Simulation summary

Within DFT-PBEsol, the yttrium zirconium nitride YZr2N3 (space group P-3m1, No. 164) is found to have a formation energy of -1.92 eV/atom.
Within DFT-HSE06, CsMg4PAs2 (space group P4/mmm) (at 3 GPa) is found to have a lowest optical phonon at the zone centre (negative if imaginary) of 58.15 cm⁻¹.
Experimentally, GaN (P63mc) has a volume of 11.52 Å³/atom (diffraction). Within DFT-r2SCAN, rock salt GaN is found to have a volume of 9.4 Å³/atom.
the Zr-Hf-Ir compound Zr2Hf3Ir (space group R-3m, No. 166) (on the lattice of Zr2Ti3Ir) was studied in rSCAN, where its density of states within about 0.2 eV of the Fermi level equals 0.743 states/eV per atom.
SbAl3P4 (space group P3m1, No. 156) was studied in DFT-r2SCAN (remark: without LO-TO splitting), where its highest zone-center phonon frequency equals 450 cm-1.
Within SevenNet-0 (machine-learned potential), the Mn-Fe-Al compound Mn2FeAl3 (space group P4/mmm, No. 123) (+6.75% shear strain between [001] and [110]) is found to have an energy relative to the unstrained cell of 18.36 meV/atom and a shear stress of 7.038 GPa.
Within r²SCAN+SOC, the Zr-In-Al compound Zr3In3Al2 (space group P-62m, No. 189) is found to have a formation energy of -0.41 eV/atom.
the Zr-Ir-Cd compound Zr2Ir3Cd2 (space group R-3m, No. 166) was studied in DFT-PBEsol, where its volume equals 18.5 Å³/atom.